Computed values

Crystal & Symmetry & Case & Theory & Remark & Result & expt. \\
\hline
trigonal Hg2Pd4Mg3 & P-3m1 & - & r²SCAN & - & cell length a 4.553 angstrom; unit-cell edge length c 8.467 angstrom; ρ_calc 9.829 g/cm³; average nearest-neighbour interatomic distance 2.727 angstrom & - \\
Ca3WO6 & P21/c & +0.5% biaxial strain in the (100) plane & HSE & - & cell length a 5.535 angstrom; unit-cell parameter b 5.847 angstrom; unit-cell edge length c 9.782 angstrom; ρ_calc 5.103 g/cm³; average nearest-neighbour interatomic distance 2.040 angstrom; shortest W–neighbor distance in the first coordination shell 1.912 angstrom & Ca3WO6 (P21/c): a = 5.546, b = 5.809 Å (powder X-ray diffraction, on the paper's own axes) \\
AgPd3Au2Sn8 & Pm & - & r²SCAN & - & cell length a 7.680 angstrom; unit-cell parameter b 4.371 angstrom; unit-cell edge length c 9.695 angstrom; ρ_calc 9.351 g/cm³; average nearest-neighbour interatomic distance 2.760 angstrom; β angle of the conventional unit cell 105.0 ° & - \\
La4Pt2Pd2As3P & Cm & Imm2 order & GGA-PBEsol & - & cell length a 8.633 angstrom; unit-cell parameter b 15.96 angstrom; unit-cell edge length c 4.312 angstrom; ρ_calc 9.123 g/cm³; average nearest-neighbour interatomic distance 2.693 angstrom & - \\
BiSe2 & C2/m & - & HSE06+D3 & - & cell length a 16.67 angstrom; unit-cell parameter b 4.159 angstrom; unit-cell edge length c 12.16 angstrom; ρ_calc 7.290 g/cm³; average nearest-neighbour interatomic distance 2.586 angstrom; β angle of the conventional unit cell 127.6 ° & - \\
monoclinic C6H10F6N2Si & P2/c & under an applied pressure of 4 GPa & HSE06+D3 & - & cell length a 5.275 angstrom; unit-cell parameter b 10.70 angstrom; unit-cell edge length c 8.905 angstrom; ρ_calc 2.053 g/cm³; average nearest-neighbour interatomic distance 1.257 angstrom; shortest C–neighbor distance in the first coordination shell 1.078 angstrom & - \\
tetragonal Ni5Fe4 & I4/m & - & GGA-PBEsol & - & cell length a 8.657 angstrom; unit-cell edge length c 2.603 angstrom; ρ_calc 8.797 g/cm³; average nearest-neighbour interatomic distance 2.424 angstrom & - \\
trigonal Se & P3_121 & +3% [11-20] uniaxial strain & r²SCAN+D3(BJ) & doubtful & cell length a 4.305 angstrom & unstrained Se (gray hexagonal, P3121): a = 4.366, c = 4.954 Å \\
rhombohedral TaK3SeTe3 & R3m & - & HSE & - & cell length a 12.30 angstrom; unit-cell edge length c 7.092 angstrom; ρ_calc 4.071 g/cm³; average nearest-neighbour interatomic distance 2.807 angstrom; shortest Se–neighbor distance in the first coordination shell 2.358 angstrom; d_max from Se to its first coordination shell 2.358 angstrom & - \\
monoclinic ZnCu2GeS3Te & Cm & - & r²SCAN & - & cell length a 7.784 angstrom; unit-cell parameter b 7.657 angstrom; unit-cell edge length c 6.697 angstrom; ρ_calc 4.959 g/cm³; average nearest-neighbour interatomic distance 2.326 angstrom & - \\
hexagonal ReTa3S8 & P-6m2 & - & r²SCAN+D3(BJ) & - & cell length a 3.305 angstrom; unit-cell edge length c 24.22 angstrom; ρ_calc 7.144 g/cm³; average nearest-neighbour interatomic distance 2.444 angstrom & - \\
tetragonal V2B & I4/mcm & - & r²SCAN & - & cell length a 5.333 angstrom; unit-cell edge length c 4.401 angstrom; ρ_calc 5.979 g/cm³; average nearest-neighbour interatomic distance 2.251 angstrom; shortest V–neighbor distance in the first coordination shell 2.276 angstrom; d_max from V to its first coordination shell 2.818 angstrom & - \\